Calculated properties

## AsB₂Sb [P4̄m2, No. 115]
GW (G0W0 from PBEsol) results
calculated band-gap energy: 1.27 eV

## ordered In₀.₅Al₀.₅P [P4̄m2, No. 115]
HSE06@PBE results
calculated band-gap energy: 2.26 eV
lab value: In0.5Al0.5P (alloy, F-43m): smallest direct gap = 2.61 eV (film, 6e+17 carriers per cm³, p-type cladding layer in laser structure, photoreflectance)

## hcp lutetium, uniaxially strained by +2% along [0001]
DFT-r2SCAN results
calculated band-gap energy: 0.00 eV
lab value: unstrained Lu (P63/mmc): band gap = 0 eV (a metal, no gap)

## C₂TaV [P6̄m2, No. 187]
DFT (LDA) results
ΔEf: -0.16 eV atom⁻¹

## Sc2InN3 [I4/mmm], -2.4% uniaxial strain along [001]
DFT-PBEsol results
volume: 11.5 Å³/atom

## rock-salt TiC [Fm-3m]
SCAN results
DOS near EF (about ±0.2 eV): 0.130 states/eV per atom

## Al₂As₂La [P3̄m1, No. 164]
PET-OMat-S (machine-learned potential) results
VRH shear modulus G: 29.55 GPa
Young's modulus (Voigt–Reuss–Hill average): 76.68 GPa
elastic stiffness c11: 89.29 GPa
elastic stiffness c12: 57.02 GPa
elastic stiffness c13: 37.12 GPa
elastic stiffness c33: 128.4 GPa

## PbFCl-type FISr
DFT-PBEsol results
calculated band-gap energy: 4.31 eV

## Ag₂AlCu [P3m1, No. 156]
EAM (force field) results
volume: 15.8 Å³/atom

## MgRu [P6̄m2, No. 187]
PET-MAD-S 1.6 (machine-learned potential) results
remark: without LO-TO splitting
maximum zone-center phonon frequency (no LO-TO splitting): 322 1/cm

## B1 rubidium fluoride
DFT-PBEsol results
bulk modulus B0: 30 GPa
lab value: bulk modulus = 26.2 GPa (rocksalt, 293 K)

## Cd2SSe [P-4m2]
DFT-PBE results
hole eff. mass (directional harmonic avg.): 0.209 m₀

## AlAs₂B [R3m, No. 160]
DFT-PBEsol results
remark: without LO-TO splitting
maximum zone-center phonon frequency (no LO-TO splitting): 632 1/cm

## N₃Sc₄Se [Pm3̄m, No. 221]
PET-OMAD-S (machine-learned potential) results
ΘD (elastic): 696.3 K

## MoNTi [P3m1, No. 156]
DFT-PBEsol results
ΘD (elastic): 620.8 K

## SiC (silicon carbide) [P6̄m2, No. 187], (0001) in-plane biaxial strain of -1%
GFN1-xTB (tight binding) results
remark: doubtful: it relaxed to a cell whose proportions differ from the given one's by over 8%
volume: 15.7 Å³/atom
lab value: unstrained SiC (R3m): volume = 10.35 Å³/atom (diffraction)

## L12 Ga₃Sc [Pm3̄m, No. 221]
DFT-PBEsol results
polycrystalline Poisson's ratio ν (Hill average): 0.277
isotropic aggregate VP: 4.749 km s⁻¹
polycrystalline transverse sound velocity: 2.636 km s⁻¹
ΘD (elastic): 342.7 K

## MoN₂Nb [Imm2, No. 44]
DFT-PBEsol results
DOS near EF (about ±0.2 eV): 0.358 states/eV per atom
⟨vF⟩: 4.958 10⁵ m/s
VRH shear modulus G: 217.1 GPa
Young's modulus (Voigt–Reuss–Hill average): 541.6 GPa
ħω_p (directional average): 4.963 eV
⟨ρλ⟩ (orientational average): 10.74 10⁻¹⁶ Ω m²

## lonsdaleite silicon
PET-OMAD-S (machine-learned potential) results
VRH shear modulus G: 49.82 GPa
Young's modulus (Voigt–Reuss–Hill average): 125.2 GPa
elastic stiffness c11: 157.7 GPa
elastic stiffness c12: 57.91 GPa
elastic stiffness c13: 37.98 GPa
elastic stiffness c33: 186.2 GPa
lab value: Si (Fd-3m): shear modulus = 66.6 GPa (isotropic aggregate from single-crystal data); Si (phase not stated): Young's modulus = 164 GPa (polycrystal, indentation modulus, as-grown fluidized-bed granules, nanoindentation)

## fcc platinum, ε_biax = +2.4% in the (001) plane, all other strains zero
DFT-r2SCAN results
bulk resistivity × MFP, basal plane: 3.812 10⁻¹⁶ Ω m²
ρλ product along [001]: 3.742 10⁻¹⁶ Ω m²
elastic strain energy: 29.14 meV/atom
mean in-plane normal stress in the tension-positive convention: 11.80 GPa

## Mg2ZnTe3 [I-4m2]
DFT-PBEsol results
ΔEf: -0.66 eV atom⁻¹

## RbYS2 [R-3m], -3% biaxial strain in the (0001) plane
mBJ results
calculated band-gap energy: 3.09 eV
lab value: RbYS2 (R-3m): band gap = 4.04 eV (doped, band edge in photoluminescence excitation)

## MgZnO2 [P-6m2], +2% uniaxial strain along [1-100], other dimensions held
rigid-ion Morse (force field) results
remark: without LO-TO splitting
maximum zone-center phonon frequency (no LO-TO splitting): 622 1/cm

## NbTa2C3 [P-3m1], on the lattice of HfTa2C3
DFT-PBEsol results
remark: doubtful
bulk resistivity × MFP, basal plane: 7.459 10⁻¹⁶ Ω m²